Computed values

Calculations on spinel Na2O4W with PBE+U (remark: of the electrons alone, at long wavelengths) yield a real part of the refractive index of 1.67 and a linear birefringence of 0.000. Measurements on it find a refractive index of 1.679 (powder, at 589 nm, grain immersion).
With HSE06+D3, we obtain for orthorhombic CdCsTe3Tm (No. 63) an average volume per atom of 34.3 Å³ per atom. Experimentally, CdCsTe3Tm (Cmcm) has a volume of 36.54 Å³/atom (293 K, diffraction).
With LDA, we obtain for melilite-type CdGe2OS6Sr2 an average volume per atom of 22.7 Å³ per atom.
Calculations on monoclinic Mn3S12Sb4Sm2 (No. 12) with r2SCAN0 (remark: 4f levels left out) yield a computed minimum direct band gap of 2.95 eV. When Mn3S12Sb4Sm2 (C2/m) is measured, the optical gap is 1.5 eV.
With AM05, we obtain for Gd3Ga5O12 (Ia-3d) a μ_spin(Gd) of 6.82 μB.
With r2SCAN, we obtain for zinc blende CdSe a rigidity modulus μ of the isotropic aggregate of 15.4 GPa, an isotropic modulus of elasticity E of 41.9 GPa, a single-crystal elastic constant C11 of 63.4 GPa, a single-crystal elastic constant C12 of 46.2 GPa, a single-crystal elastic constant C13 of 46.2 GPa and a single-crystal elastic constant C33 of 63.4 GPa. Measurements on CdSe (F-43m) find a Young's modulus of 53 GPa (film, on GaSb (211)B substrate, nanoindentation). Measurements on CdSe (P63mc) find a shear modulus of 15.3 GPa.
Calculations on rhombohedral GeO4Zn2 (No. 148) with HSEsol yield an E_f of -1.72 eV per atom.
Calculations on huntite-type B4Fe3GdO12 with r2SCAN0 yield a μ_spin(Gd) of 6.93 μB and a μ_spin(Fe) of 4.14 μB.
Calculations on xenotime O4PY (No. 141) (structure relaxed at the r²SCAN level) with G0W0 from PBE yield a computed electronic band gap of 8.96 eV. As measured, it has an optical gap of 8.55 eV (powder, 7 K, exciton peak in VUV luminescence excitation spectrum).
With MS2, we obtain for cubic INa (No. 225) a rigidity modulus μ of the isotropic aggregate of 9.78 GPa, an isotropic modulus of elasticity E of 24.5 GPa, a polycrystalline Poisson's ratio ν of 0.250, a single-crystal elastic constant C11 of 33.3 GPa, a single-crystal elastic constant C12 of 7.8 GPa and a single-crystal elastic constant C13 of 7.8 GPa. In the lab, it shows a shear modulus of 8.5 GPa (polycrystal, 298 K), a Young's modulus of 22 GPa, a Poisson's ratio of 0.27 (polycrystal, 298 K), a C11 of 29.31 GPa (single crystal, 293 K, ultrasonic) and a C12 of 8.8 GPa (295 K).
With BLYP, we obtain for NiSO4 (Cmcm) a μ_spin(Ni) of 1.58 μB. Experimentally, NiSO4 (Cmcm) has an ordered moment of 2.1 μB (CrVO4 type, for Ni, neutron diffraction).
Calculations on BiCu3O2(SeO3)2Cl (Pmmn) with r2SCAN+D3 yield an E_f of -0.94 eV per atom.
Calculations on β-O2Pb (No. 136) with HSEsol yield a lattice parameter a of 4.923 Å and a c of 3.347 Å. Experimentally, it has a = 4.946, c = 3.379 Å (rutile).
With r2SCANh, we obtain for rock salt LuN an E_f of -2.07 eV per atom. In the lab, it shows a formation enthalpy of -72.2 kcal/mol (NaCl type).
With r2SCAN+rVV10, we obtain for CdIn2S4 (Fd-3m) a binding energy per atom relative to free atoms of 3.52 eV per atom.
With BLYP, we obtain for rock salt LaS (No. 225) an incompressibility of 71 GPa. In the lab, it shows a bulk modulus of 89 GPa.